PBE0 gives siderite (FeCO3) (space group R-3c) a bulk modulus of 119 GPa. Experimentally, FeCO3 (R-3c) has a bulk modulus of 117 GPa (calcite structure, powder, 300 K, high-pressure XRD). MACE-MPA-0 (a learned potential that was trained on PBE), at its own relaxed structure and not DFT's predicts that FeB-type TiSi (space group Pnma) has a volume of 14.7 Å³ per atom. r²SCAN predicts that rock-salt YbS (space group Fm-3m) has a volume of 21.4 Å³ per atom. Experimentally, it has a volume of 22.87 Å³/atom (diffraction). BLYP predicts that Rh3Th (space group Pm-3m) has a net magnetic moment of 0.00 μB per atom. vdW-DF-cx gives Sn2Mn (space group I4/mcm) a spin moment of Mn of 2.29 μB. Experiment gives it an ordered moment of 2.36 μB (CuAl2 (C16) type, for Mn, 77 K, neutron diffraction). revPBE predicts that Ir2Nd (space group Fd-3m) has a volume of 19.2 Å³ per atom. When it is measured, the volume is 18.33 Å³/atom (diffraction). HSE06+D3 predicts that CuSiO3·H2O dioptase has an elastic constant C33 of 180 GPa, an elastic constant C44 of 45.5 GPa and an elastic constant C66 of 44.2 GPa. LC-ωPBE predicts that eulytine-type Bi4Ge3O12 (r²SCAN-relaxed geometry) has a theoretical band gap of 10.07 eV. In the lab, it shows a band gap of 4.1 eV (eulytite, 298 K, approximate value). LDA gives MnTbO3 (space group Pnma) a lattice constant a of 5.696 Å, a lattice constant b of 7.244 Å and a lattice constant c of 5.130 Å. As measured, MnTbO3 (Pnma) has a = 5.293, b = 5.838, c = 7.402 Å (orthorhombic perovskite, Pbnm setting, on the paper's own axes). r²SCAN+D4 gives Ga5Ba4LiSe12 (space group P-421c) a volume of 27.6 Å³ per atom. Experiment gives Ga5Ba4LiSe12 (P-421c) a volume of 27.35 Å³/atom (93 K, diffraction). B3LYP gives InGdBa2Te5 (space group Cmc21) a volume of 39.8 Å³ per atom. Experimentally, InGdBa2Te5 (Cmc21) has a volume of 35.32 Å³/atom (153 K, diffraction). PBE0 gives InKS2 (space group C2/c) (r2SCAN+rVV10 optimized structure) a theoretical least direct gap of 3.93 eV. PBE0 gives rocksalt CaTe (r2SCAN+rVV10 optimized structure) a theoretical band gap of 2.94 eV. In the lab, it shows an optical gap of 4.1 eV. r²SCAN+D3 gives rutile SnO2 (space group P42/mnm) a highest phonon at Γ with LO-TO splitting of 772 cm⁻¹. HSEsol gives Al20Ti2La (space group Fd-3m) a formation energy of -0.29 eV per atom. r²SCAN gives Cs2Sb (space group Pnma) a theoretical least direct gap of 0.55 eV. HSE06 gives YbCl2 (space group Pbca) a volume of 26.1 Å³ per atom. Experimentally, YbCl2 (Pbca) has a volume of 25.61 Å³/atom (diffraction). BLYP predicts that KIO4 (space group I41/a) has a volume of 19.5 Å³ per atom. As measured, KIO4 (I41/a) has a volume of 17.49 Å³/atom (diffraction). LAK gives rock-salt ZrN (space group Fm-3m) a lattice constant a of 4.627 Å. As measured, it has a = 4.56 Å (NaCl type). PBE0 gives K2CuGa3Se6 (space group C2/c) (on the r2SCAN+rVV10 structure) a theoretical band gap of 3.06 eV. HSE06+D3 predicts that SnF4 (space group I4/mmm) has a formation energy of -2.50 eV per atom. In experiments on SnF4 (I4/mmm), the formation enthalpy is -1188 kJ/mol (298.15 K). optB88-vdW predicts that CuAs2O4 (space group P42/mbc) has a bulk modulus of 35 GPa. PBE gives LiZnP (space group F-43m) a volume of 15.8 Å³ per atom. Measurements on LiZnP (F-43m) find a volume of 16.08 Å³/atom (diffraction). BEEF-vdW predicts that ZrS3 (space group P21/m) has a formation energy of -1.24 eV per atom. As measured, ZrS3 (P21/m) has a formation enthalpy of -619.8 kJ/mol (powder, assessed value from Chemical Thermodynamics of Zirconium).